Crystal; Symmetry; Case; lab value; Theory; Remark; Result
hexagonal MnFeP; -; -; -; LDA; -; magnetic moment per atom 1.36 μB/atom
indium aluminum gallium phosphide (In3AlGa2P6); P31m; -; -; r2SCAN+D3(BJ); -; lowest optical-branch frequency at the BZ center (negative for an imaginary mode) 67.43 cm⁻¹
MoReSSe3; P3m1; -; -; GGA-PBE; -; "density of states within about 0.2 eV of the Fermi energy 0.568 states/eV per atom; spin polarization around the Fermi energy 6.94 %; largest local magnetic moment (spin contribution) 0.163 μ_B"
Fe2Co3Ni3 intermetallic; P4mm; -; -; LAK; -; "density of states within about 0.2 eV of the Fermi energy 0.616 states/eV per atom; spin polarization around the Fermi energy -61.89 %; largest local magnetic moment (spin contribution) 3.192 μ_B"
tantalum tungsten molybdenum sulfide (TaW2MoS8); P3m1; [1-100] axis strained by +3%, remaining dimensions unchanged; -; PBE+D3(BJ); -; "density of states within about 0.4 eV of the Fermi energy 0.174 states/eV per atom; strain energy E_s 10.67 meV per atom; applied uniaxial stress (σ > 0 for tension) 6.404 GPa"
β-GaSe; P63/mmc; -; highest zone-centre phonon = 306.4 cm⁻¹ (hexagonal layered (beta), single crystal, Raman scattering); PBE+D3(BJ); without LO-TO splitting; highest optical phonon frequency at Γ 310 cm⁻¹
ordered PbHf0.5Zr0.5O3; R3m; ε_biax = +2.4% in the (11-20) plane; -; SevenNet-l3i5+D3(BJ) (machine-learned potential); -; average volume per atom 15.1 Å³ per atom
Mg3Zn2CdS3Se3; P31m; +1.2% uniaxial strain along [0001]; -; PBEsol+U; -; electron effective mass 0.16 m0